First-principles data

When monoclinic iron chloride FeCl2 (C2/m, monoclinic) (constrained to the MnCl2 lattice) is calculated with LDA, the calculated band gap is 0.00 eV.

When monoclinic cadmium manganese oxide CdMnO2 (C2/m, monoclinic) (+0.8% uniaxial strain parallel to [100]) is calculated with PBE, the largest spin moment on one atom is 4.360 μB, the energy relative to the unstrained cell is 0.190 meV/atom and the uniaxial stress, positive in tension is 0.755 GPa.

When SiGe (P3m1) is calculated with PW91, the calculated smallest direct gap is 0.776 eV.

When monoclinic Sr4AsNbO8 (C2/m, monoclinic) is calculated with SevenNet-l3i5 (machine-learned potential), the bulk modulus is 94 GPa.

We ran SevenNet-l3i5 (machine-learned potential) on monoclinic iron cobalt nickel boride FeCoNi2B4 (Pm, monoclinic) and found that its bulk modulus is 263 GPa.

When rhombohedral indium gallium zinc oxide InGaZnO4 (R3m, rhombohedral) (uniaxial strain ∥ [0001]: -1.5%, transverse dimensions constant) is calculated with PET-OMat-S (machine-learned potential), the energy relative to the unstrained cell is 2.009 meV/atom and the uniaxial stress, positive in tension is -3.582 GPa.

We ran MACE-MPA-0 (machine-learned potential) on a 2D sheet of zirconium sulfide ZrS2 and found that its lowest optical phonon at the zone centre (negative if imaginary) is 169.5 cm⁻¹.

We ran PBE+U on orthorhombic silver manganese iron oxide Ag2MnFeO3 (P212121, orthorhombic) and found that its formation energy is -1.04 eV/atom.

When tetragonal Ni6GeSi (P4/mmm, tetragonal) ((001) in-plane biaxial strain of -3%) is calculated with PBE, the energy relative to the unstrained cell is 20.77 meV/atom and the mean in-plane stress, positive in tension is -10.58 GPa.

When sapphire (Al2O3) is calculated with r2SCAN, the volume is 8.5 Å³/atom. When it is measured, the volume is 8.50 Å³/atom (diffraction).

When GeSiO4 (P3) (P3 order with 62% unlike pairs) is calculated with PBE, the volume is 17.1 Å³/atom.

We ran SevenNet-0 (machine-learned potential) on trigonal MnFePd intermetallic (P3m1, trigonal) and found that its elastic constant C44 is 51.99 GPa, its Poisson's ratio (Hill average) is 0.342, its longitudinal speed of sound in a polycrystal is 5.497 km/s, its transverse speed of sound in a polycrystal is 2.692 km/s and its elastic Debye temperature is 385.7 K.

We ran PET-OMAD-S (machine-learned potential) on rhombohedral Ge3Si3N8 (R3, rhombohedral) and found that its shear modulus (Hill average) is 115.4 GPa, its Young's modulus (Hill average) is 295.3 GPa, its elastic constant C11 is 410.1 GPa, its elastic constant C12 is 143.4 GPa, its elastic constant C13 is 114.9 GPa and its elastic constant C33 is 444.3 GPa.

We ran r2SCAN on trigonal Al6PAs2Sb3 (P3m1, trigonal) ((0001) in-plane biaxial strain of +2.25%) and found that its volume is 26.6 Å³/atom.

We ran r2SCAN on orthorhombic cesium telluride Cs2Te3 (Cmc21, orthorhombic) (+2.25% shear deformation between [100] and [010]) and found that its hole mass (harmonic mean over directions) is 1.280 m_e, its energy relative to the unstrained cell is 0.543 meV/atom and its shear stress is 0.163 GPa.

When a sheet of Sb2Se3 (+1% uniaxial strain along a shortest lattice vector) is calculated with PBEsol, the electron effective mass is 0.12 m_e.

We ran PBEsol on cubic niobium oxide NbO (Pm-3m, cubic) and found that its density of states within about 0.2 eV of the Fermi level is 0.385 states/eV per atom.

We ran PET-OMat-S (machine-learned potential) on trigonal magnesium zinc oxide Mg2ZnO3 (P3m1, trigonal) ((0001) biaxial strain, ε∥ = -2.4%, ε⊥ = 0) and found that its energy relative to the unstrained cell is 12.95 meV/atom and its mean in-plane stress, positive in tension is -7.500 GPa.

When tetragonal Cd2TeS (P-4m2, tetragonal) is calculated with PBE, the volume is 30.9 Å³/atom.

We ran PBE+U on Eu2MnSi2O7 (P-421m) and found that its volume is 14.8 Å³/atom. In the lab, it shows a volume of 14.25 Å³/atom (293 K, diffraction).

When 1T-HfSe2 ((0001) in-plane biaxial strain of +3%) is calculated with LDA, the energy relative to the unstrained cell is 18.95 meV/atom and the mean in-plane stress, positive in tension is 4.134 GPa.

When trigonal iridium cobalt silicide IrCo2Si6 (P-3m1, trigonal) is calculated with r2SCAN, the formation energy is -0.44 eV/atom.

When orthorhombic Ti2N2O (Cmc21, orthorhombic) is calculated with PBEsol, the formation energy is -1.87 eV/atom.

When tetragonal barium silicide Ba3Si2 (P43212, tetragonal) is calculated with PET-OMAD-S (machine-learned potential), the shear modulus (Hill average) is 16.49 GPa, the Young's modulus (Hill average) is 42.12 GPa, the elastic constant C11 is 51.72 GPa, the elastic constant C12 is 16.49 GPa, the elastic constant C13 is 22.19 GPa and the elastic constant C33 is 60.22 GPa.